With DFT-PBE, we obtain for Pb7S2Se5 [Immm] (remark: doubtful) an electron effective mass of 0.14 m_0.
Calculations on ruthenium monosilicide (RuSi) [F-43m] with DFT-r2SCAN yield a volume of 18 Å3/atom.
Calculations on WMo2N3 [Cmc21] with DFT-r2SCAN yield a lattice constant a of 2.844 Å, a cell length b of 14.81 Å, a c-axis lattice parameter of 5.720 Å, a D_calc of 11.51 g/cm3, a mean NN distance of 2.166 Å and a minimum distance from N to its nearest neighbors of 2.152 Å.
Calculations on Y2Sc2GaN5 [C2/m] with SCAN yield a hole effective mass (harmonic mean over directions) of 0.503 m_0.
With PBE+D3(BJ), we obtain for BAlN2 [P-4m2] a computed bandgap of 3.1 eV.
Calculations on an ultrathin sheet of germanium telluride (GeTe) with DFT-HSE06 yield a computed bandgap of 1.2 eV.
Calculations on MnFeGe4 [I422] (-1% biaxial strain in the (100) plane) with DFT-PBEsol yield a c-axis lattice parameter of 4.854 Å, a D_calc of 8.079 g/cm3, a mean NN distance of 2.480 Å, a minimum distance from Ge to its nearest neighbors of 2.507 Å, a distance from Ge to its farthest first-shell neighbor of 3.133 Å and an ε⊥ (normal to the (100) plane) of 0.456 %.
Calculations on MnInGaO4 [R3m] with SevenNet-l3i5 (machine-learned potential) (remark: not the ground state) yield a polycrystalline shear modulus in the Voigt-Reuss-Hill approximation of 39.73 GPa, an aggregate Young's modulus Y (VRH) of 108.6 GPa, a single-crystal elastic constant C11 of 184.6 GPa, a single-crystal elastic constant C12 of 102.2 GPa, a single-crystal elastic constant C13 of 107.9 GPa and a single-crystal elastic constant C33 of 217.2 GPa.
Calculations on Al2AsSb [P-4m2] with DFT-PBEsol yield a computed bandgap of 0.7 eV.
Calculations on MnPdTi2O6 [R3] with DFT-PBE yield a maximum site-projected spin moment of 3.972 Bohr magnetons.
In the lab, unstrained GaN (P63mc) shows a volume of 11.52 Å³/atom (diffraction). Calculations on wurtzite gallium nitride (-1.2% biaxial strain in the (11-20) plane) with GFN1-xTB (tight binding) yield a volume of 13 Å3/atom.
With WC, we obtain for a sheet of Nb2SeTe3 (+0.8% uniaxial strain along a shortest lattice vector) a computed bandgap of 0.0 eV.